First-principles data

With PET-OMat-S (machine-learned potential), we obtain for AlN [F-43m, #216] (+0.75% uniaxial strain along [111]) a mean lattice thermal conductivity at 300 K of 264.5 W/(m K), a lattice thermal conductivity across the c axis at 300 K of 266.6 W/(m K), a lattice thermal conductivity along the c axis at 300 K of 260.3 W/(m K) and a mean lattice thermal conductivity at 300 K with a single isotope of each element of 264.9 W/(m K). When unstrained AlN (P63mc) is measured, the thermal conductivity is 170 W/(m K) (manufacturer's data) and the thermal conductivity is 285 W/(m K) (300 K). When unstrained AlN (wurtzite, P63mc) is measured, the thermal conductivity is 2.5 W/(cm K), or 250 W/(m K) (single crystal, 300 K). Calculations on BeZnGe2Bi4 [I-4] with DFT (PBEsol) yield a formation energy of 0.23 eV/atom. With v2-sregTM, we obtain for Mg2Zn2SSe3 [P3m1] a calculated band gap of 1.93 eV. Calculations on Li2PtO3 [C2/m] with HSE06 hybrid DFT yield a calculated smallest direct gap of 3.811 eV. As measured, it has a band gap of 2.3 eV (UV-visible reflectance). Calculations on Sc4As3Se [Pm-3m, #221] with PET-OMAD-S (machine-learned potential) yield a volume of 19.8 Å³/atom. With DFT (PBEsol), we obtain for ScHf3Nb2 [P-62m, #189] a density of states within about 0.2 eV of the Fermi level of 1.200 states/eV per atom, a Drude plasma energy (mean over directions) of 2.748 eV, a Drude plasma energy (in the basal plane) of 2.772 eV, a Drude plasma energy (along c) of 2.700 eV, a resistivity times mean free path, ρλ (mean over directions) of 15.35 10⁻¹⁶ Ω m² and a resistivity times mean free path, ρλ (in the basal plane) of 15.59 10⁻¹⁶ Ω m². Calculations on GeMo2SiSb2 [P-4m2, #115] with PET-OMat-S (machine-learned potential) yield an elastic constant C44 of 94.96 GPa and a Poisson's ratio (Hill average) of 0.311. With r2SCAN meta-GGA, we obtain for RhF3 [R-3c, #167] a bulk modulus of 69 GPa.